Computed values

At the r2SCAN level, the ordered Hf₀.₅Zr₀.₅H₂(010) surface [#12] (5.3 Å thick) (remark: doubtful: it includes the strain energy of another functional's geometry) shows an E_surf of 1.93 J m⁻².
At the LDA level, substitutional copper on the magnesium site in MgPd₅P [#123] (1/4 substitution) (remark: doubtful: it includes the strain energy of another functional's geometry) shows a ΔE_sub of 2.15 eV.
According to r2SCAN, TiTa₂N₃ [#139] has an electronic DOS in a window of about ±0.4 eV centered on the Fermi energy of 0.404 states/eV per atom.
According to PBEsol, a neutral Y vacancy in YCoGa5 [P4/mmm] (28-atom cell) has an electronic DOS in a window of about ±0.4 eV centered on the Fermi energy of 0.380 states/eV per atom.
At the PET-OMat-S (machine-learned potential) level, substitutional silicon on the gallium site in ordered CuIn₀.₅Ga₀.₅Se₂ [#82] (1/4 substitution) shows a ΔE_sub of 1.35 eV.
At the r2SCAN+D3(BJ)-ATM level, an isolated sheet of MoSSe [#62] (1 monolayer) shows a cleaving energy of 0.30 J m⁻².
According to vdW-DF-C09, the HfVSi₄(010) surface [#38] (3.6 Å thick) has a workfunction of 4.44 eV.
At the PBE level, the Au₃AgIn(11-20) surface [#156] (6.9 Å thick) shows an average nearest-neighbor distance ⟨dNN⟩ of 2.784 Å, a height difference between the highest and lowest nuclei in the film of 5.065 Å and a smallest interatomic separation of 2.745 Å.
According to LDA, GaS (gallium(II) sulfide) [#166] has a volume per atom of 20.8 Å³ per atom. When GaS (P63/mmc) is measured, the volume is 21.57 Å³/atom (diffraction).
According to PBE, ordered Ta₀.₂₅Nb₀.₇₅C [#221] has a mixing energy relative to TaC and NbC in the Fm-3m structure of -2.571 meV atom⁻¹ and a highest Γ-point phonon frequency of the simulation cell of 586.2 1/cm.
At the SevenNet-0 (machine-learned potential) level, neutral hydrogen in an interstitial position in MgRuN₂ [#160] (28-atom simulation cell, with respect to the elemental phases) shows a formation energy of -0.74 eV.
At the LDA level, the Pb₃SeTe₂(10-10) surface [#164] (11.8 Å thick) shows an ionization potential of 4.83 eV.
At the PBEsol level, the PtAs(11-20) surface [#194] (7.8 Å thick) shows an E_surf of 0.65 J m⁻².
At the MACE-MPA-0 (machine-learned potential) level, the MnFeB₂(010) surface [#26] (4.0 Å thick) shows an E_surf of 2.64 J m⁻².
According to PBEsol, a neutral chlorine-site vacancy (next to 4 Li and 2 Na) in ordered Na₀.₅Li₀.₅Cl [#123] (cell size N_atoms = 32) has a total spin moment per cell of 1 Bohr magnetons and a highest spin moment of any atom of 0.021 Bohr magnetons.
At the SCC-DFTB (tight binding) level, the (111) surface of Ag (silver) (7.0 Å thick) shows an electronic DOS in a window of about ±0.2 eV centered on the Fermi energy of 0.373 states/eV per atom.
According to PBEsol, the Si₂CGe(11-20) surface [#156] (5.1 Å thick) has an E_surf of 0.74 J m⁻².
According to HSE06, the (11-20) surface of Ga2AlAs2Sb [P3m1] (4.1 Å film) has a calculated direct gap Eg,dir of 2.299 eV.
At the PBEsol level, the (100) surface of TiSi (titanium monosilicide) [#65] (7.2 Å thick) shows an electronic DOS in a window of about ±0.2 eV centered on the Fermi energy of 0.671 states/eV per atom.
According to PBEsol, a neutral yttrium-on-scandium antisite (site 1 of 3) in YScN₂ [#8] (cell size N_atoms = 36) has an average outward movement of the atoms coordinating the defect site of 0.060 Å and a largest host-atom relaxation distance of 0.076 Å.
At the HSE06 level, ordered Ta₀.₅Nb₀.₅P [#44] (biaxial ε∥ = -2% on (001) ≡ {001}_tet) shows a calculated HOMO-LUMO gap of 0.186 eV.
At the RPBE level, the (111) surface of Tl₂SnCl₆ (thallium hexachlorostannate) [#225] (11.9 Å thick) (remark: doubtful: it includes the strain energy of another functional's geometry) shows an E_surf of -0.01 J m⁻².
At the r2SCAN level, HfZrTaN₃ [#107] shows a lattice constant a of 3.180 Å, a c-axis length of 13.58 Å, a ρ of 11.92 g/cm3, an average nearest-neighbor distance ⟨dNN⟩ of 2.210 Å and a mean bond length at the Ta site for 6-fold coordination of 2.265 Å.
According to PBEsol, the 1T-lithium titanium disulfide(10-10) surface [#164] (11.7 Å thick) has an electronic DOS in a window of about ±0.2 eV centered on the Fermi energy of 0.361 states/eV per atom.
At the PBE+D3(BJ) level, substitutional antimony on the selenium site (site 2 of 2) in ordered InTe₀.₂₅Se₀.₅S₀.₂₅ [#156] (1/8 substitution) (remark: doubtful) shows a total spin moment per cell of 0.450 Bohr magnetons and a highest spin moment of any atom of 0.040 Bohr magnetons.
At the PBE+D3(BJ) level, ordered GeS₀.₅Se₁.₅ [#156] shows an electronic DOS in a window of about ±0.4 eV centered on the Fermi energy of 0.246 states/eV per atom.
At the GFN1-xTB (tight binding) level, WZrMo₂Se₈ [#25] (remark: doubtful: it relaxed to a cell whose proportions differ from the given one's by over 8%) shows a calculated bandgap of 0.00 eV.
At the PBE level, Sc₂InGaAl₂N₆ [#5] shows a calculated bandgap of 1.75 eV.
At the PET-MAD-S 1.6+D3(BJ) (machine-learned potential) level, CsSb₂S₄ [#2] (remark: doubtful: it relaxed to a cell whose proportions differ from the given one's by over 8%) shows a volume per atom of 28.3 Å³ per atom.
According to MACE-MPA-0 (machine-learned potential), ordered Hf₀.₇₅Zr₀.₂₅Te₀.₂₅SSe₀.₇₅ [#8] (remark: doubtful: it includes the strain energy of another functional's geometry) has an E_form of -1.39 eV/atom.
At the PBE level, substitutional bromine on the sulfur site in a sheet of GeS (germanium monosulfide) (1/16 substitution) shows a ΔE_sub of 0.88 eV.
According to LDA, InBiGaAlSb4 [I-4] has an E_form of 0.04 eV/atom.